rVV10 gives Sr2BiNbO6 (space group Pmm2) (remark: doubtful) a m_h* (harmonic average over directions) of 1.214 mₑ.
PBEsol predicts that TaNbBi2 (space group Imm2) (remark: without LO-TO splitting) has a maximum zone-center phonon frequency (no LO-TO splitting) of 214 cm⁻¹.
PET-MAD-S 1.6 (machine-learned potential) gives B2NP (space group Ima2) a V/N of 9 A^3/atom.
PET-OMat-S+D3(BJ) (machine-learned potential) predicts that Mg3SSe2 (space group P-6m2) has an enthalpy of formation of -1.3 eV atom⁻¹.
r2SCAN predicts that InSn (space group P63/mmc) (remark: doubtful: it includes the strain energy of another functional's geometry) has an energy per atom referenced to the C222 structure of 44.77 meV per atom.
HSE06 predicts that Ruddlesden–Popper Sr3Ti2O7 (space group I4/mmm) has a calculated minimum direct energy gap of 3.621 eV.
GFN1-xTB (tight binding) predicts that WMo3S2Se6 (space group Cm) (-4.5% biaxial strain in the (100) plane, other dimensions held) (remark: doubtful: it relaxed to a cell whose proportions differ from the given one's by over 8%) has an electron effective mass m* of 0.60 mₑ.
PBEsol predicts that KCuTiN2 (space group P-4m2) (+1% biaxial strain in the (001) plane) has an ε_⊥ (normal to the (001) plane) of -0.413 %.
PBE gives GeSi2N4 (space group Imma) (+1.6% biaxial strain in the (001) plane, other dimensions held) (remark: without LO-TO splitting) a maximum zone-center phonon frequency (no LO-TO splitting) of 841 cm⁻¹.
PET-MAD-S 1.6 (machine-learned potential) gives TaVS5 (space group I4mm) a minimum optical phonon frequency ω_min at the Γ point (imaginary modes negative) of -88.43 cm⁻¹.
PBE+D3(BJ) predicts that HfSSe (space group P-3m1) has an enthalpy of formation of -1.5 eV atom⁻¹.
mBJ gives GeSiS2Se2 (space group C2) (C2 order with 67% unlike pairs) a calculated band gap of 2.5 eV.
HSE06 gives Li4MnCo3O8 (space group C2/m) a net spin moment of 0.2 μB per atom.
LAK gives In2Cu (space group I4/mmm) a calculated band gap of 0.0 eV.
PBE gives TiSiO4 (titanium orthosilicate) (space group P-421m) an enthalpy of formation of -2.8 eV atom⁻¹.
PBE gives δ-MoN (space group P63mc) (+2% uniaxial strain along [0001]) a mean strain normal to the load axis of -0.571 %.
PBEsol predicts that layered LiTiO2 (-0.8% uniaxial strain along [1-100]) has a V/N of 9 A^3/atom.
When NaO (P-62m) is measured, the volume is 12.40 Å³/atom (diffraction). LDA predicts that NaO (space group P42/mmc) has a V/N of 16 A^3/atom.
RPBE predicts that CuInF2Cl2 (space group P4mm) (remark: doubtful: it includes the strain energy of another functional's geometry) has an enthalpy of formation of -1.1 eV atom⁻¹.
GFN1-xTB (tight binding) gives Ti2CN (space group C2/m) (R-3m order) a V/N of 10 A^3/atom.
r2SCAN predicts that Ba2PbSnO6 (space group Fm-3m) (remark: without LO-TO splitting) has a maximum zone-center phonon frequency (no LO-TO splitting) of 713 cm⁻¹.
r2SCAN predicts that PbSi4C5 (space group R3m) has a V/N of 12 A^3/atom.
GFN1-xTB (tight binding) predicts that Ge2SiC (space group R3m) (at 6 GPa) has a V/N of 16 A^3/atom.
PET-OMat-S (machine-learned potential) gives In7AlP8 (space group P-42m) (remark: without LO-TO splitting) a maximum zone-center phonon frequency (no LO-TO splitting) of 395 cm⁻¹.
In experiments on ZnCl2 (P21/c), the volume is 25.33 Å³/atom (diffraction). PBE+D3(BJ) predicts that ZnCl2 (zinc chloride) (space group P42/nmc) has a V/N of 24 A^3/atom.
r2SCAN predicts that FeB2 (iron diboride) (space group Pnma) (-1% biaxial strain in the (010) plane) has an E_strain of 3.331 meV per atom and an average in-plane stress (tensile positive) of -7.477 GPa.
LDA (VWN) gives Fe5Pt2Ni4Ag (space group Pmm2) a density of states within about 0.4 eV of the Fermi energy of 0.934 states/eV per atom, a spin polarization near E_F of -40.45 % and a maximum spin magnetic moment on a single atom of 2.760 μ_B.
PBE predicts that AlSb (aluminum antimonide) (space group Cmcm) (-1.5% uniaxial strain along [010]) has a density of states within about 0.2 eV of the Fermi energy of 0.382 states/eV per atom, an E_strain of 0.447 meV per atom and a uniaxial stress (tension positive) of -0.421 GPa.
PBE gives TiNb2N3 (space group C2/m) a V/N of 10 A^3/atom.
HSE06@PBE predicts that Sn2SbS2Br3 (space group Cmc21) (on the lattice of Sn2SbS2I3) has a calculated minimum direct energy gap of 1.483 eV.
PBEsol predicts that Ca2Ta2O7 (space group Fd-3m) has a m_h* (harmonic average over directions) of 1.545 mₑ.
PBEsol predicts that Ga2AlN3 (space group Cm) (remark: doubtful: it includes the strain energy of another functional's geometry) has a total energy with respect to the Imm2-ordered phase of 3.106 meV per atom.